Computed values

Calculations on Y2MnBBi (P4/mmm, tetragonal) with r²SCAN+rVV10 yield a magnetic moment of 0.08 μ_B/atom. With PBEsol+DMFT at 600 K with a fixed double counting, paramagnetic, we obtain for LaYCo2C2 (P-4m2) (double counting: fixed, bands: pbesol, kelvin: 600) a band gap of the paramagnetic state from DMFT of 0.0 eV, a m*/m_DFT from DMFT of 2.39, an electronic specific heat coefficient γ per formula unit from dynamical mean-field theory of 44.3 mJ/(mol K²), a largest PM-state long-lived site magnetic moment along one axis calculated with DMFT of 0.71 μB and a highest DMFT-calculated instantaneous local moment along the quantization axis of 1.56 μB. With r2SCAN, we obtain for CoInSn2 intermetallic (Cmcm, orthorhombic) a magnetic moment of 0.00 μ_B/atom. With r2SCAN, we obtain for AlReO4 (aluminum rhenium oxide) (I4_1md, tetragonal) a ΔH_f of -2.31 eV per atom. Calculations on FeSc2TiO5N (P-6m2, hexagonal) with r²SCAN+U yield a maximum magnetic moment on an individual atom of 3.82 μB, a J_s of 0.00 T and an energy of the lowest non-ferromagnetic order relative to the ferromagnetic state of -210.1 meV per magnetic atom. With optB86b-vdW, we obtain for TlAuSe (thallium gold selenide) (Cmcm, orthorhombic) a ΔH_f of -0.19 eV per atom. Calculations on ordered Hf0.25Zr0.75O2 (P-1, triclinic) with r2SCAN yield a volume of 11.7 Å³ per atom. Calculations on Cu2Ge2Te3 (P31) with r²SCAN+rVV10 yield a volume of 25.9 Å³ per atom. With PET-OMat, harmonic, on a structure that the potential relaxed and DFT didn't, we obtain for NiSi2O5 (Pbcn, orthorhombic) a lowest Γ-point optical phonon frequency from a machine-learned potential (negative if imaginary) of 85 cm-1, a highest Γ-point phonon frequency without LO-TO splitting (machine-learning potential) of 1108 cm-1, a lowest phonon frequency at cell-doubling wavevectors from a machine-learning potential (negative if imaginary) of 44 cm-1, an imaginary soft-mode frequency from an ML potential (most negative value, 0 if none) of 0 cm-1, an upper limit of the phonon spectrum predicted by an ML potential of 1179 cm-1 and an average vibrational frequency calculated with a machine-learned force field of 487 cm-1. With r²SCAN+rVV10, we obtain for DyAl2PBr6 (Ccce, orthorhombic) a density ρ of 3.77 g/cm^3 and a decomposition energy (negative if stable) of 141 meV per atom. With HSE06, with r²SCAN's spin-orbit correction, we obtain for chalcopyrite magnesium silicon arsenide (light: lamp, lifetime: 1, gap: HSE06, bands: semilocal) a theoretical absorber band gap in the cell of 1.78 eV. When it is measured, the band gap is 1.83 eV. Calculations on chalcopyrite ZnSiSb2 (NSP calculation) with r²SCAN+rVV10 yield a volume of 27.1 Å³ per atom.